Computed values

## Bi2NiTi4 (I4/mcm)
r²SCAN results
cell volume per atom: 19 A^3/atom

## Cr5Eu2O10 (P-1)
r²SCAN+U results
cell volume per atom: 12 A^3/atom

## TiAs2Se2S3 (C2)
vdW-DF-cx results
cell volume per atom: 22 A^3/atom

## GaAu (Pnma)
r²SCAN results
cell volume per atom: 18 A^3/atom
experiment: volume 17.14 Å³/atom (diffraction)

## TiKS2 (P6_3/mmc)
r²SCAN results
cell volume per atom: 21 A^3/atom

## TaBeB2 (Cmcm)
r²SCAN results
cell volume per atom: 9 A^3/atom

## WMgSi2 (P4/mmm)
r²SCAN results
cell volume per atom: 15 A^3/atom

## BaNiF4 (Cmc21)
r²SCAN results
cell volume per atom: 14 A^3/atom
experiment: volume 14.59 Å³/atom (296 K, diffraction)

## Co2Rb3O5 (Cm)
r²SCAN+U results
cell volume per atom: 18 A^3/atom

## HfPtBiKO6 (R3)
r²SCAN+rVV10 results
cell volume per atom: 13 A^3/atom

## PdUAs (C2/m)
r²SCAN results
cell volume per atom: 21 A^3/atom

## pyrophanite (MnTiO3) (R-3)
HSE06 results
cell volume per atom: 11 A^3/atom
experiment: volume 10.89 Å³/atom (diffraction)